DFT results

crystal & symmetry & case & theory & remark & result & expt. \\
\hline
TaP & I41md & - & LDA & - & volume 15.2 Å³/atom & - \\
B$_4$P$_3$Sb & P$\bar{4}$3m, no. 215 & neutral phosphorus vacancy (V$_{P}$), 32-site supercell & HSE06 & doubtful & net magnetic moment of the simulation cell (spin only) 0.500 Bohr magnetons; highest spin moment of any atom 0.047 Bohr magnetons & - \\
Ge$_2$SbScSe$_5$ & P3m1, no. 156 & 2D slab, thickness 1 layer & LDA & doubtful & ionization potential (IP) 5.17 eV & - \\
MnP-type palladium monogermanide(001) surface & Pnma, no. 62 & 6.3 Å thin film & LDA & - & work function φ 4.66 eV & - \\
B2 ScRh & Pm-3m & (110) surface, 6.8 Å film & rVV10 & doubtful & work function φ 4.27 eV & - \\
Ge$_3$N$_8$Si$_3$ & R3, no. 146 & neutral nitrogen vacancy (V$_{N}$) (next to 3 Si), 28-site supercell & LDA & - & net magnetic moment of the simulation cell (spin only) 0.995 Bohr magnetons; highest spin moment of any atom 0.197 Bohr magnetons & - \\
Ir$_3$RuSi$_8$ & Cmmm, no. 65 & - & PBEsol & - & volume 15.2 Å³/atom & - \\
titanium monosilicide (TiSi) & - & film, in (001) orientation,, thickness t ≈ 10 Å & PBEsol & - & unit cell dimension a 3.621 Å; b lattice parameter 6.456 Å; ⟨d$_{NN}$⟩ 2.448 Å; vertical distance between the top and bottom atoms 9.114 Å & - \\
nickel cobalt sulphide (NiCo$_2$S$_4$) & I4$_1$/amd, no. 141 & neutral nickel on the sulfur site (Ni$_{S}$), 28-site supercell & PBEsol & - & average nearest-neighbor outward relaxation at the defect site 0.120 Å; displacement d$_{max}$ of the most displaced host atom 0.223 Å & - \\
Mo$_2$SSe$_2$Te & - & 2D slab & LDA & - & conduction band minimum below the vacuum level 3.95 eV & - \\
L12 Fe$_3$Ga(111) surface & - & 4.2 Å thin film & PBEsol & - & D(E) averaged from about 0.2 eV below to about 0.2 eV above E$_F$ 1.208 states/eV per atom; spin polarisation near the Fermi level -63.54 %; highest spin moment of any atom 2.447 Bohr magnetons & - \\
GeTiO3 & R-3 & - & rev-vdW-DF2 & doubtful & theoretical energy band gap 1.19 eV & - \\
BiInSe3 & R3m & sheet, 2 layers & LDA & doubtful & ionization potential (IP) 5.56 eV & - \\
Cd$_2$IP(11$\bar{2}$0) surface & P3m1, no. 156 & 10.9 Å thin film & PBE0@PBE & - & ionization potential (IP) 5.80 eV & - \\
TiMoS2Te2 & P3m1 & neutral Mo-on-Te antisite (next to 3 Mo), 24-atom cell, from the pure elements & LDA & doubtful: it includes the strain energy of another functional's geometry & defect formation enthalpy ΔH$_f$ 4.54 eV & - \\
α-cristobalite germanium(IV) oxide & - & bismuth dopant on a germanium site (Bi$_{Ge}$), 1 of 8 replaced & HSE06@PBE & - & theoretical largest spacing between adjacent energy levels near the Fermi level 2.176 eV; theoretical energy of the lowest unoccupied state relative to the highest occupied state 1.457 eV; net magnetic moment of the simulation cell (spin only) 1 Bohr magnetons; highest spin moment of any atom 0.178 Bohr magnetons & undoped GeO2 (amorphous): optical gap 5.6 eV (absorption edge, fused glass) \\
GeO$_8$Sn$_3$ & I$\bar{4}$2m, no. 121 & - & revPBE & - & enthalpy of formation -1.34 eV per atom & - \\
niobium monophosphide (NbP) & I4$_1$md, no. 109 & (110) facet, 5.9 Å thin film & PBE & doubtful: it includes the strain energy of another functional's geometry & γ$_{surf}$ 2.20 J m⁻² & - \\
C$_2$Li$_3$NaO$_6$ & C2/m, no. 12 & - & MACE-MPA-0 (machine-learned potential) & - & highest Gamma-point phonon wavenumber of the calculated cell 1433 1/cm & - \\
Cu$_4$N$_4$Sn & P$\bar{4}$3m, no. 215 & carbon dopant on a nitrogen site (C$_{N}$), 6.25% C-doped & PBE & - & D(E) averaged from about 0.4 eV below to about 0.4 eV above E$_F$ 0.719 states/eV per atom & - \\
cobalt ditelluride (CoTe$_2$) & Pnnm, no. 58 & cadmium dopant on a cobalt site (Cd$_{Co}$), 1 of 8 replaced & r2SCAN & - & D(E) averaged from about 0.4 eV below to about 0.4 eV above E$_F$ 0.694 states/eV per atom & - \\
bcc molybdenum(001) surface & - & 11.0 Å thin film & PET-OMat-S (machine-learned potential) & - & γ$_{surf}$ 3.18 J m⁻² & Mo (Im-3m): mean surface energy 3 J/m² \\
Ag$_2$CdLi(110) surface & Fm$\bar{3}$m, no. 225 & 9.1 Å thin film & PBEsol+D3(BJ) & - & work function φ 4.03 eV & - \\
HfS$_3$SeSn & - & 2D slab & HSE06 & - & conduction band minimum below the vacuum level 6.14 eV & - \\